First-principles data

Task: estimate the HSE06+D3(BJ) result for C16H6F4N2O2 in P21/c (at 4 GPa) (remark: doubtful: the cell isn't fully relaxed).
Answer: calculated lowest direct band-gap energy E_dir 1.691 eV and hole effective mass mh* harmonically averaged over directions 3.293 m0

Q: What does r²SCAN+D3(BJ) give for C4H6N4O4 in R-3, no. 148 (P = 6 GPa)?
A: The calculated lowest direct band-gap energy E_dir is 2.982 eV.

Task: estimate the MS0 result for hexagonal diamond elemental silicon (under +2.25% shear between [0001] and [1-100]).
Answer: calculated lowest direct band-gap energy E_dir 1.845 eV
Experimentally, unstrained Si (Fd-3m) has a smallest direct gap of 3.37 eV (0 K, at Gamma point).

Task: estimate the r2SCAN result for ditantalum pentoxide (Ta2O5) in C2/m, no. 12 (biaxially strained by -2.25% in the (010) plane, cell otherwise fixed) (remark: doubtful: it relaxed to a cell whose proportions differ from the given one's by over 8%).
Answer: calculated lowest direct band-gap energy E_dir 3.804 eV
When unstrained Ta2O5 (Amm2) is measured, the band gap is 4.0 eV (powder, diffuse reflectance).

Q: What does PBEsol give for YbFCl in P4/nmm, no. 129 (P = 3 GPa) (remark: doubtful: two programs disagree under PBEsol; 4f levels left out)?
A: The calculated lowest direct band-gap energy E_dir is 5.523 eV.

Task: estimate the HSE06 result for PbAs2O2F8 in P-1.
Answer: calculated lowest direct band-gap energy E_dir 5.011 eV

Task: estimate the HSE06+D3(BJ) result for tin(II) oxide (SnO) in Pmn21, no. 31 (ε_biax = -0.5% in the (100) plane).
Answer: calculated lowest direct band-gap energy E_dir 2.531 eV
As measured, unstrained SnO (P4/nmm) has a smallest direct gap of 2.27 eV.

Q: What does HSE06@PBE give for MgAg2F12 in P-4m2, no. 115?
A: The calculated lowest direct band-gap energy E_dir is 2.651 eV.

Q: What does DD-PBE0 give for Ge2Sn3ZnO6 in P4mm (at 2 GPa)?
A: The calculated lowest direct band-gap energy E_dir is 1.712 eV.

Q: What does HSE06+D3(BJ) give for AlSBr in P21/m, no. 11?
A: The calculated lowest direct band-gap energy E_dir is 4.051 eV.

Q: What does HSE06@PBE give for zinc-blende GaN in F-43m (-2.4% uniaxial strain along [110])?
A: The calculated lowest direct band-gap energy E_dir is 2.979 eV.
In experiments on unstrained GaN (cubic, F-43m), the band gap is 3.3 eV.

Task: estimate the PBEsol result for ordered Al2Si1.5Ge0.5O7 in R-3m, no. 166.
Answer: calculated lowest direct band-gap energy E_dir 3.156 eV

Task: estimate the r2SCAN result for Sr3Li2Zn2As4 in P-3m1, no. 164.
Answer: calculated lowest direct band-gap energy E_dir 0.386 eV

Task: estimate the HSE06 result for CdGa2S2Se2 in P1, no. 1.
Answer: calculated lowest direct band-gap energy E_dir 2.718 eV, G_VRH 21.98 GPa, Hill-averaged Young's modulus 55.39 GPa, Poisson's ratio (Voigt–Reuss–Hill average) 0.260, polycrystalline longitudinal elastic wave velocity vl 3.864 km s⁻¹ and polycrystalline transverse sound velocity 2.200 km s⁻¹

Task: estimate the M08-SO result for KAlTe2 in P42/m (+3% biaxial strain in the (001) plane).
Answer: calculated lowest direct band-gap energy E_dir 4.783 eV

Q: What does HSE06 give for indium orthovanadate (InVO4) in I41/a, no. 88 (under +1.5% shear between [100] and [001])?
A: The calculated lowest direct band-gap energy E_dir is 3.349 eV, the strain-induced change in total energy is 0.216 meV atom⁻¹ and the shear stress τ is 0.431 GPa.